With DFT-PBEsol, we obtain for Ga2AlP2As (P-3m1, No. 164) an electron-phonon resistivity at 300 K of 36.4 μΩ-cm.
Calculations on Ba2TiNbO6 (Fm-3m) with DFT-r2SCAN yield an electron-phonon resistivity at 300 K of 19.6 μΩ-cm.
Calculations on Cd2Zr2Zn (I4/mmm, No. 139) (same cell size and shape as Mg2Zr2Zn) with DFT-PBEsol yield an electron-phonon resistivity at 300 K of 26.9 μΩ-cm.
Calculations on CuTaAl6 (P4/mmm, No. 123) with DFT-r2SCAN yield an electron-phonon resistivity at 300 K of 25.2 μΩ-cm.
Calculations on Zr6AgP2 (P-62m, No. 189) with DFT-r2SCAN yield an electron-phonon resistivity at 300 K of 83.0 μΩ-cm.
Calculations on In3P2As (P-3m1) (+1% uniaxial strain along [0001]) with DFT-PBEsol yield an electron-phonon resistivity at 300 K of 30.6 μΩ-cm.
Calculations on Ni6Ge2Si (P-62m, No. 189) (-1% (0001) biaxial strain) with DFT-PBEsol yield an electron-phonon resistivity at 300 K of 19.0 μΩ-cm.
With DFT-r2SCAN, we obtain for aluminium (Al) (under uniaxial strain of -2.4% in the [111] direction) (remark: doubtful: the cell may not be fully relaxed) an electron-phonon resistivity at 300 K of 2.0 μΩ-cm. In experiments on unstrained Al (Fm-3m), the resistivity is 2.65 μΩ cm (bulk metal).
Calculations on tantalum monoarsenide (TaAs) (Immm, No. 71) (same cell size and shape as TaSi) with DFT-r2SCAN yield an electron-phonon resistivity at 300 K of 40.6 μΩ-cm. In experiments on unstrained TaAs (I41md), the resistivity is 35 μΩ cm (single crystal, 300 K).
With DFT-r2SCAN, we obtain for LaAuAl5 (P4/mmm) an electron-phonon resistivity at 300 K of 22.6 μΩ-cm.
Calculations on Zr3IrZnNiAl3 (P-6, No. 174) with DFT-r2SCAN yield an electron-phonon resistivity at 300 K of 48.5 μΩ-cm.
With DFT-r2SCAN, we obtain for Mg6In2C (P4/mmm) an electron-phonon resistivity at 300 K of 12.6 μΩ-cm.
Calculations on Ti2Ge (P-62m) with DFT-PBEsol yield an electron-phonon resistivity at 300 K of 33.5 μΩ-cm.
Calculations on PdRhIn2 (P4/mmm) with DFT-PBEsol yield an electron-phonon resistivity at 300 K of 15.0 μΩ-cm.
Calculations on Rh3Al (Pm-3m) with DFT-PBEsol yield an electron-phonon resistivity at 300 K of 20.6 μΩ-cm.
With DFT-r2SCAN, we obtain for MgZr (P4/nmm, No. 129) an electron-phonon resistivity at 300 K of 19.5 μΩ-cm.